First-principles data

Cd2ZnTe3 in Imm2, orthorhombic, +0.75% strain applied along the [001] axis | r²SCAN | volume: 33 Å^3/atom
PbSnF4 in C2221, started as C2221 (form 1) | r2SCAN+rVV10 | volume: 17 Å^3/atom
HfTiO4 in P-4m2 | GGA-PBEsol | volume: 10 Å^3/atom
ordered W0.5Mo0.5S2 in R3m, rhombohedral, +0.75% strain applied along the [1-100] axis | GFN1-xTB (tight binding) (remark: doubtful: it relaxed to a cell whose proportions differ from the given one's by over 8%) | volume: 17 Å^3/atom
ordered Ta1.5Nb0.5O5 in Pmm2, orthorhombic | GGA-PBE | volume: 13 Å^3/atom
NaLiV2O6 in C2/c, monoclinic, (001)-plane biaxial strain: -1% | GGA-PBEsol | volume: 13 Å^3/atom; vs experiment: unstrained NaLiV2O6 (C2/c): volume = 13.27 Å³/atom (diffraction)
perovskite BaZrS3 in Pnma, orthorhombic, (010)-plane biaxial strain: -3% | GGA-PBE | volume: 24 Å^3/atom
monoclinic HfO2 in P21/c, monoclinic, (001)-plane biaxial strain: -0.75% | GGA-PBEsol | volume: 11 Å^3/atom; vs experiment: unstrained HfO2 (P21/c): volume = 11.53 Å³/atom (diffraction)
Mg3Sb2 in Pn-3m, cubic | r²SCAN | volume: 29 Å^3/atom; vs experiment: Mg3Sb2 (P-3m1): volume = 26.18 Å³/atom (diffraction)
hcp Cu, relaxed from hcp | EAM (force field) | volume: 12 Å^3/atom; vs experiment: Cu (Fm-3m): volume = 11.81 Å³/atom (diffraction)
MgSnO3 in C2/m | MACE-MPA-0 (machine-learned potential) | volume: 13 Å^3/atom
Re3Co3Pt2 in Amm2, orthorhombic | GGA-PBEsol | volume: 13 Å^3/atom